Calculated properties

Formula  Space group  Case  measured  Method  Result
GeCl2F3I  Cmce, orthorhombic  at 0.5 gigapascals  -  rVV10  CBM effective mass 0.81 m_0
TiMo7  Cmmm, orthorhombic  -3% (100) biaxial strain, out-of-plane dimension fixed  -  DFT (r2SCAN)  average nearest-neighbor distance ⟨d_NN⟩ 2.664 Å; shortest Mo–X distance (X in the first shell) 2.655 Å; maximum first-shell Mo–neighbour separation r_max 2.692 Å
LiO  Fm-3m  -  LiO (P63/mmc): volume 8.37 Å³/atom (diffraction)  TM  V/N 8.0 Å³ per atom
HfZrTi2Ni4Si4  Cm, monoclinic  +1.6% uniaxial deformation along [100]  -  DFT (r2SCAN)  maximum first-shell Zr–neighbour separation r_max 3.159 Å
Ga2B3NAs4  R3m, rhombohedral  using the Ga2B3NP4 cell parameters  -  DFT (PBEsol)  electronic DOS in a window of about ±0.2 eV centered on the Fermi energy 0.174 states/eV per atom
Ca4CoNi3Ga8  Cm, monoclinic  -  -  r²SCAN+rVV10  electronic DOS in a window of about ±0.4 eV centered on the Fermi energy 0.491 states/eV per atom
wurtzite LiBr  P63mc  -  LiBr (Fm-3m): band gap 7.6 eV  PBEsol0  calculated band gap E_g 6.57 eV
CsNbN2  Fd-3m, cubic  -  -  hybrid DFT (HSE06)  calculated minimum vertical band gap 2.619 eV; median optical transition energy 5.827 eV